First-principles data

MgCdSSe (P3m1) / PET-OMAD-S (machine-learned potential) / atomic volume 25 Å^3/atom
Cu2GeS2Se (Imm2) / PBEsol / atomic volume 19 Å^3/atom
ordered AgBr0.75I0.25 (I-42m) / r2SCAN / atomic volume 32 Å^3/atom
MgTe (Fm-3m), +3% biaxial strain in the (111) plane / PET-OMat-S+D3(BJ) (machine-learned potential) / atomic volume 26 Å^3/atom; vs experimental value: unstrained MgTe (P63mc): volume 33.00 Å³/atom (diffraction)
Cd5SnS4Se2 (P-3m1) / r2SCAN / atomic volume 22 Å^3/atom
Cu3In2FeS6 (C2) / PET-OMat-S (machine-learned potential) (remark: not the ground state) / atomic volume 21 Å^3/atom
TaNbRu3Co3 (P4mm) / rSCAN / atomic volume 13 Å^3/atom
FeRu3Si4 (Im-3m) / PBEsol / atomic volume 12 Å^3/atom
SrZrPb2O7 (C2) / vdW-DF3-opt2 / atomic volume 14 Å^3/atom
CdHg3O4 (Pm), +2% biaxial strain in the (010) plane / HSE06+D3(BJ) / atomic volume 15 Å^3/atom
HfZrC (Pmn21) / PET-OMat-S (machine-learned potential) / atomic volume 17 Å^3/atom
potassium germyl (R3m) / r2SCAN / atomic volume 17 Å^3/atom
Na2KPS4 (I-42m) / LDA / atomic volume 23 Å^3/atom
Ti2Rh (I4/mmm), -0.5% isotropic strain within the (100) plane / r2SCAN / atomic volume 15 Å^3/atom
2H-Si0.5Ge0.5, at 2 GPa / GFN1-xTB (tight binding) / atomic volume 23 Å^3/atom
Ag3AlGa2O6 (C2/m) / PBEsol / atomic volume 11 Å^3/atom
Ba2LaNbO6 (C2/m), -2% [100] uniaxial strain / PET-MAD-S 1.6 (machine-learned potential) / atomic volume 16 Å^3/atom; vs experimental value: unstrained Ba2LaNbO6 (C2/m): volume 15.61 Å³/atom (300 K, diffraction)
ZrTiAg (I4mm), +1% [100] uniaxial strain / r2SCAN+D3(BJ) / atomic volume 19 Å^3/atom
CaAgCdSi2 (I-4m2) / HSE06 / atomic volume 20 Å^3/atom
Cs2AuAs (Cmcm), +1.5% isotropic strain within the (001) plane / PET-MAD-S 1.6 (machine-learned potential) / atomic volume 38 Å^3/atom
CsCl-type ScIr / PBEsol / atomic volume 16 Å^3/atom; vs experimental value: volume 16.48 Å³/atom (diffraction)
MgRh5 (R32) / r2SCAN+D3(BJ) / atomic volume 14 Å^3/atom
Pt3Al (Pm-3m), +0.8% biaxial strain in the (110) plane / r2SCAN+SOC / atomic volume 15 Å^3/atom
titanium nitride (P63/mmc), wurtzite-type initial configuration / r2SCAN / atomic volume 11 Å^3/atom; vs experimental value: TiN (Fm-3m): volume 9.51 Å³/atom (diffraction)